TiCuAgF8 [P3m1] (at 8 GPa) was studied in DFT (r2SCAN), where its spin polarisation near the Fermi level equals -53.62 %.
Within r2SCAN+rVV10, rhombohedral PbSrPBr [R3m, rhombohedral] is found to have a lattice constant a of 4.248 Å, a lattice constant c of 23.68 Å, a density of 5.460 g/cm³, a mean distance to the nearest neighbour of 2.947 Å, a shortest distance from P to its first shell of neighbours of 2.841 Å and a longest distance from P to its first shell of neighbours of 3.026 Å.
Within PBEsol+DMFT, tetragonal CaCoAgSi2 [I-4m2, tetragonal] (lattice parameters set to CaCoCuSi2 values) is found to have a largest lasting moment of a d shell in the paramagnet of 0.431 μB, a largest instantaneous moment of a d shell of 1.415 μB and a mass enhancement of the quasiparticles of 1.491.
triclinic C22H12S4 [P-1, triclinic] (under 4 GPa pressure) was studied in PET-MAD-S 1.6+D3(BJ) (machine-learned potential), where its volume equals 9 Å³/atom. In the lab, C22H12S4 (P-1) at ambient pressure shows a volume of 10.92 Å³/atom (93 K, diffraction).
Within MACE-MPA-0 (machine-learned potential), K2TaNbO6 [Cm] is found to have a formation energy of -2.7 eV/atom.
C8H10 [P21/c] was studied in OFR2 (remark: doubtful), where its hole mass (harmonic mean over directions) equals 6.541 m_e.
Within rSCAN, rhombohedral YCuF6 [R-3, rhombohedral] (remark: doubtful: it includes the strain energy of another functional's geometry) is found to have a formation energy of -3.0 eV/atom.
C4H5BrClN3 [P-1] (at 0.5 GPa) was studied in r2SCAN+rVV10 (remark: doubtful), where its hole mass (harmonic mean over directions) equals 1.462 m_e.
Within PET-OMat-S (machine-learned potential), hexagonal Mo3GaC2 [P63/mmc, hexagonal] is found to have a shear modulus (Hill average) of 100.7 GPa, a Young's modulus (Hill average) of 258.8 GPa, an elastic constant C11 of 314.1 GPa, an elastic constant C12 of 112.0 GPa, an elastic constant C13 of 162.7 GPa and an elastic constant C33 of 304.1 GPa.
Within DFT (r2SCAN), orthorhombic Al3W3Mo2 [Cmm2, orthorhombic] is found to have a density of 11.02 g/cm³, a mean distance to the nearest neighbour of 2.682 Å, a lattice constant a of 3.203 Å, a lattice constant b of 4.428 Å, a lattice constant c of 17.52 Å and a mean distance from the Al site to its first shell of neighbours of 2.865 Å.
Within DFT (r2SCAN), tetragonal KAuSe2 [P4/mbm, tetragonal] is found to have a shear modulus (Hill average) of 12.06 GPa, a Young's modulus (Hill average) of 31.13 GPa, an elastic constant C11 of 32.28 GPa, an elastic constant C12 of 14.81 GPa and an elastic constant C13 of 12.93 GPa.
Within DFT (PBEsol), monoclinic CaV2O6 [C2/m, monoclinic] (biaxial ε∥ = -2.4%, (001) plane) is found to have a volume of 14 Å³/atom.
Ga4TiO8 [C2/m] (at 4 GPa) was studied in DFT (PBEsol), where its hole mass (harmonic mean over directions) equals 3.081 m_e.
TiSe2 [R-3m] was studied in MS-PBEl, where its density of states within about 0.2 eV of the Fermi level equals 0.214 states/eV per atom and its mean Fermi velocity equals 3.676 10⁵ m/s.
Within DFT (r2SCAN), H4Pb2CuO4Br2 [P4mm] is found to have a volume of 16 Å³/atom.
HfZrC2 [P-6m2] was studied in DFT (r2SCAN), where its density of states within about 0.4 eV of the Fermi level equals 0.165 states/eV per atom and its energy relative to the P63/mmc order equals 8.892 meV/atom.